Calculated properties

When CsNaZnS2 (space group C2/c) is calculated with GGA-PBEsol, the cell volume per atom is 25.7 Å³ per atom. When Pt₂Co₄AlGa₅ (space group I4/mmm) is calculated with HSE06 hybrid DFT, the cell volume per atom is 12.5 Å³ per atom. We ran r2SCAN+rVV10 on MnCo₂Pb₃ (space group Cmmm) and found that its cell volume per atom is 20.5 Å³ per atom. When VMoSi₂C₄ (space group P3m1) is calculated with WC, the cell volume per atom is 11.2 Å³ per atom. When LaScRu (space group P4/nmm) is calculated with HSE06 hybrid DFT, the cell volume per atom is 23.3 Å³ per atom. When Tl₂Se (space group P-3m1) is calculated with r2SCAN meta-GGA, the cell volume per atom is 33.3 Å³ per atom. We ran GGA-PBEsol on Fr₂AgScBr₂Cl₄ (space group I4/mmm) and found that its cell volume per atom is 29.5 Å³ per atom. We ran r2SCAN meta-GGA on CaPbF₄ (space group P4/mmm) and found that its cell volume per atom is 15.3 Å³ per atom. We ran r2SCAN meta-GGA on ordered W₀.₅Mo₀.₅Rh (space group P4/mmm) and found that its cell volume per atom is 14.6 Å³ per atom. We ran SevenNet-0 (machine-learned potential) on Mg₂GeO₄ (space group I-42d) and found that its cell volume per atom is 12.6 Å³ per atom. Experimentally, Mg2GeO4 (Fd-3m) has a volume of 10.01 Å³/atom (diffraction). We ran vdW-DF on rock-salt CaO and found that its cell volume per atom is 14.6 Å³ per atom. In the lab, it shows a volume of 13.92 Å³/atom (298 K, diffraction). We ran GGA-PBEsol on delta-Pd₂Al₃ and found that its cell volume per atom is 15.8 Å³ per atom.